Simulation summary

hybrid DFT (HSE06) run on BaTe (space group Pm-3m) finished: calculated E_gap = 1.50 eV
r2SCANh run on TiBO3 (space group C2/c) finished: calculated E_gap = 1.78 eV
HSEsol run on AlSi4C4N (space group R3m) finished: calculated E_gap = 2.02 eV
DFT (PBE) run on K2ZrSe3 (space group C2/m) finished: calculated E_gap = 1.74 eV
DFT (r2SCAN) run on Na11Bi4 (space group Pm) finished: calculated E_gap = 0.00 eV
r2SCAN+U run on CoB2O4 (space group I-4) finished: calculated E_gap = 3.85 eV
hybrid DFT (HSE06) run on Er3Cu3Sb4 (space group I-43d) (remark: 4f levels left out) finished: calculated E_gap = 0.65 eV
DFT (r2SCAN) run on TlTaS3 (space group Pna2_1) finished: calculated E_gap = 1.40 eV [lab value: TlTaS3 (chain structure of edge-sharing double octahedra, Pnma): band gap = 0.78 eV (powder, optical measurement)]
hybrid DFT (HSE06) run on La2O2Te (space group I4/mmm) finished: calculated E_gap = 2.78 eV
r2SCAN+rVV10 run on K2AgNbS4 (space group Fddd) finished: calculated E_gap = 2.40 eV
DFT (r2SCAN) run on Ta5Co3Sn4 (space group P-43m) finished: calculated E_gap = 0.00 eV
hybrid DFT (HSE06) run on CsSnSb (space group Imm2) finished: calculated E_gap = 1.20 eV
DFT (PBE) run on Gd2NiSi2 (space group C2/m) finished: calculated E_gap = 0.00 eV
hybrid DFT (HSE06) run on CsInSe2 (space group I-4m2) finished: calculated E_gap = 2.06 eV [lab value: CsInSe2 (phase not stated): band gap = 2.81 eV]
hybrid DFT (HSE06) run on K4PbO3 (space group P-1) finished: calculated E_gap = 3.20 eV
hybrid DFT (HSE06) run on NdAlH6 (space group R-3m) (remark: 4f levels left out) finished: calculated E_gap = 3.01 eV
hybrid DFT (HSE06) run on Ca3SiN3 (space group R-3) finished: calculated E_gap = 1.11 eV
r2SCAN+U run on LiSbSiO4 (space group P2_1) finished: calculated E_gap = 3.93 eV
hybrid DFT (HSE06) run on BeSiO3 (space group Ibam) finished: calculated E_gap = 7.55 eV
HSEsol run on RbKGeF6 (space group P6_3mc) finished: calculated E_gap = 8.84 eV
r2SCANh run on MgTiO2 (space group P6_3/mmc) finished: calculated E_gap = 1.75 eV
hybrid DFT (HSE06) run on LuAuTe2 (space group P3m1) finished: calculated E_gap = 1.31 eV
hybrid DFT (HSE06) run on Sc2S3 (space group Fddd) finished: calculated E_gap = 1.99 eV [lab value: band gap = 2.53 eV (powder, diffuse reflection spectroscopy)]
hybrid DFT (HSE06) run on IrTe2Br (space group Pmma) finished: calculated E_gap = 0.57 eV